Computed values

When CoPt (P4/mmm) is measured, the volume is 13.34 Å³/atom (diffraction). Within EAM (force field), L11 CoPt is found to have a V/N of 13 Å^3/atom.
the (0001) alpha-quartz germania surface (5.6 Å film) was studied in rigid-ion Morse (force field), where its surface energy σ equals 2.3 J/m².
A Zn atom occupying a Co lattice site (next to 6 Co, 6 Ge and 1 Si) in ordered CoSi0.25Ge0.75 (R3) (under +1% of biaxial strain in the (0001) plane ({111} on the underlying cubic axes), 25% Zn) was studied in PBE, where its length of lattice vector a equals 6.568 Å, its cell length c equals 8.199 Å, its doped-site bond distance d_avg, averaged over the 13 nearest neighbours equals 2.683 Å and its change in average atomic volume equals 4.513 %.
Ca2 Hf1 S6 Zr1 (R3) was studied in PBE, where its length of lattice vector a equals 6.795 Å and its cell length c equals 17.92 Å.
A B atom occupying a P lattice site in a sheet of P1 Te2 Ti2 (25% B) was studied in r²SCAN, where its vertical distance between the top and bottom atoms equals 6.327 Å, its doped-site bond distance d_avg, averaged over the 6 nearest neighbours equals 2.352 Å and its relative variation of the area per atom equals -2.645 %.
Within LDA, Co1 Cu1 Ni1 (C2/m) is found to have a DOS within ~0.2 eV of E_F of 0.974 states/eV per atom, a spin polarisation near the Fermi level of -63.33 % and a largest single-site spin moment (m_max) of 1.559 μB.
NaLi2Sb (P63mc) was studied in WC, where its conduction-band effective mass equals 0.34 m₀.
the (001) Co1 Cu2 surface (I4/mmm) (22.0 Å film) was studied in PBE, where its work function equals 4.6 eV.
A (100)-oriented film of MoSi2 (molybdenum disilicide) (about 8 Å thick, with Nb for the outermost Mo) was studied in PBE, where its net spin moment equals 0.0 μ_B/atom.
Within PET-MAD-S 1.6+D3(BJ) (machine-learned potential), a neutral Na vacancy in cubic Na3SbSe4 (I-43m) (32-atom cell, from the pure elements) is found to have a ΔE_f of 2.7 eV.
Within EAM (force field), Co1 Fe3 (Immm) is found to have a lowest zone-center optical phonon frequency (negative if imaginary) of 107.0 cm^-1.
Within PBEsol, a neutral Hg-on-Zn antisite in HgZnS2 (P3m1) (36-atom cell) is found to have a mean radial displacement of the defect's first coordination shell (positive outward) of 0.178 Å and a maximum host-atom displacement Δr_max of 0.191 Å.
Within PBEsol, a neutral Hg interstitial in Cd2 Hg1 S3 (I-4m2) (under +1% of biaxial strain in the (001) plane, 30-atom cell) is found to have a maximum host-atom displacement Δr_max of 1.173 Å.
Within PBE+D3(BJ), Mo4 S1 Se1 Te6 (Pm) is found to have a length of lattice vector a of 6.209 Å, a unit cell dimension b of 3.391 Å, a cell length c of 13.09 Å, a ρ of 7.618 g/cm3, a mean nearest-neighbour distance of 2.620 Å and a β angle of the conventional unit cell of 94.23 deg.
A freestanding sheet of Ga1 In2 Te4 (P3m1) (1 layer) was studied in LDA, where its cleaving energy equals 0.3 J/m².
C3 Nb1 Ta1 W2 (Cm) was studied in PBEsol, where its length of lattice vector a equals 5.302 Å, its unit cell dimension b equals 3.062 Å, its cell length c equals 10.15 Å, its ρ equals 13.87 g/cm3, its mean nearest-neighbour distance equals 2.154 Å and its Ta–neighbour distance averaged over the 3 closest atoms equals 2.166 Å.
Experimentally, TiS2 (P-3m1) has a formation enthalpy of -407.1 kJ/mol (A (low-temperature solid), 298 K). TiS2 (titanium(IV) sulfide) (P-3m1) was studied in PBE+D3(BJ), where its formation enthalpy equals -1.4 eV per atom.
Within r²SCAN, the (111) alpha-chromium metal surface (11.4 Å film) is found to have a DOS within ~0.2 eV of E_F of 0.947 states/eV per atom.
Within PBE+D3(BJ), Mo1 Nb1 S4 (C2/m) is found to have a formation enthalpy of -1.1 eV per atom.
A neutral vacant Ti site in Ba3 O9 Ta1 Ti2 (Cmmm) (30-atom cell, from the pure elements) was studied in PBEsol, where its ΔE_f equals 9.9 eV.
Within PET-OMat-S+D3(BJ) (machine-learned potential), Al1 Ga1 N1 P1 (P3m1) is found to have a lowest zone-center optical phonon frequency (negative if imaginary) of 108.6 cm^-1.
Cs2PbGeI4Br2 (I4/mmm) was studied in PET-OMat-S (machine-learned potential), where its formation enthalpy equals -1.1 eV per atom.
Within PBE+D4, a (101)-oriented film of CuO (copper(II) oxide) (about 8 Å thick, with Se for the outermost O) is found to have a work function of 4.9 eV.
Within LDA, a freestanding sheet of portlandite CaH2O2 (3 layers) is found to have an ionization potential (IP) of 5.1 eV.
Si substituting for Al in Ti6InAlC2 (P4/mmm) (1 in 4) was studied in PBEsol, where its DOS within ~0.4 eV of E_F equals 0.676 states/eV per atom.
The (11-20) surface of In2Ga2AlAs5 (R3m) (8.4 Å film) was studied in PBE, where its mean nearest-neighbour distance equals 2.524 Å, its geometric slab thickness excluding atomic radii equals 7.269 Å and its shortest interatomic distance equals 2.453 Å.
Within PET-MAD-S 1.6+D3(BJ) (machine-learned potential), Cs3Rb5Pb2Cl12 (R32) is found to have a V/N of 35 Å^3/atom.
cubic SrTaO3 was studied in PBEsol (remark: doubtful), where its DOS within ~0.4 eV of E_F equals 0.244 states/eV per atom.
the (11-20) ordered Mg0.4Zn0.6S surface (R3m) (5.8 Å film) was studied in r²SCAN (remark: doubtful: it includes the strain energy of another functional's geometry), where its surface energy σ equals 0.6 J/m².
the (11-20) Cu2 In1 Sb1 surface (P-6m2) (8.4 Å film) was studied in r2SCAN+rVV10, where its calculated E_g equals 0.0 eV.
A (0001)-oriented film of Co (cobalt) (about 14 Å thick, with Ag for the outermost Co) was studied in PBEsol, where its DOS within ~0.2 eV of E_F equals 0.770 states/eV per atom, its spin polarisation near the Fermi level equals -58.04 % and its largest single-site spin moment (m_max) equals 1.658 μB.
Within PBEsol, Al1 B12 In1 Mg4 (Immm) is found to have a V/N of 10 Å^3/atom.